DFT results

When orthorhombic Cs₂CdSi [#63] (at the lattice parameters of Cs₂ZnSi) is calculated with GGA-PBEsol, the theoretical smallest direct gap is 0.183 eV. We ran HSE06 on trigonal SrMg₂Sb₂O₈ [#147] and found that its theoretical smallest direct gap is 4.276 eV. When Ba6HfTi3O14 [Amm2] is calculated with HSE06, the theoretical smallest direct gap is 3.420 eV. When orthorhombic Cd₄SSe₃ [#25] is calculated with HSE06, the theoretical smallest direct gap is 1.562 eV, the hole mass (harmonic mean over directions) is 0.317 m_e, the shear modulus (Hill average) is 17.07 GPa, the Young's modulus (Hill average) is 46.19 GPa, the Poisson's ratio (Hill average) is 0.353 and the longitudinal speed of sound in a polycrystal is 3.761 km/s. We ran HSE06 on monoclinic HgZn₄SeTe₄ [#8] (at 6 GPa) and found that its theoretical smallest direct gap is 1.717 eV. When triclinic C₁₆H₁₁ClO [#1] is calculated with HSE06+D3(BJ), the theoretical smallest direct gap is 3.047 eV and the hole mass (harmonic mean over directions) is 2.583 m_e. When orthorhombic SO₂ [#41] (-2% strain applied along the [010] axis) is calculated with HSE06+D3, the theoretical smallest direct gap is 5.196 eV, the hole mass (harmonic mean over directions) is 1.982 m_e, the energy relative to the unstrained cell is 0.395 meV/atom and the uniaxial stress, positive in tension is -0.193 GPa. When orthorhombic GaAl₃P₂Sb₂ [#38] (-1% strain applied along the [001] axis) is calculated with HSE06, the theoretical smallest direct gap is 1.133 eV, the hole mass (harmonic mean over directions) is 0.223 m_e, the energy relative to the unstrained cell is 0.587 meV/atom and the uniaxial stress, positive in tension is -0.758 GPa. When triclinic C₇H₉NO₂S [#1] is calculated with HSE06+D3(BJ), the theoretical smallest direct gap is 5.122 eV. When orthorhombic Cs₂K₂HfSe₄ [#21] is calculated with r²SCAN, the theoretical smallest direct gap is 2.837 eV. When trigonal TiSnPtS₆ [#156] (at the lattice parameters of ZrSnPtS₆) is calculated with HSE06, the theoretical smallest direct gap is 1.169 eV. We ran vdW-DF2 on MoW3S7Te [P3m1] and found that its theoretical smallest direct gap is 0.902 eV. When hexagonal RbPbBi [#186] is calculated with HSE06, the theoretical smallest direct gap is 0.550 eV. We ran HSE12 on cubic BaGeBr₆ [#225] and found that its theoretical smallest direct gap is 2.172 eV. We ran HSE06 on orthorhombic CdZrF₆ [#67] and found that its theoretical smallest direct gap is 7.473 eV and its median energy of the optical transitions is 13.13 eV. We ran rev-vdW-DF2 on GeSe [P63mc] and found that its theoretical smallest direct gap is 1.205 eV. Experiment gives GeSe (orthorhombic layered, Pnma) a smallest direct gap of 1.21 eV (300 K, photoreflectance).